Compound  Symmetry  System  experimental value  Method  Result
Ga4Te3S  P3m1, #156  (0001) biaxial strain, ε = -1%  -  PET-OMat-S+D3(BJ) (machine-learned potential)  lowest optical phonon at the zone centre (negative if imaginary) 18.52 cm⁻¹
Pd-Ni compound PdNi  P-6m2, #187  (10-10) biaxial strain, ε = +2.25%  -  PBEsol  volume 13.1 Å³/atom
Ca4Se3Te  Cm, #8  -  -  PBE  electron effective mass 0.30 m_e
rock salt NbC  Fm-3m, #225  -  volume = 11.16 Å³/atom (diffraction)  PBE  volume 11.4 Å³/atom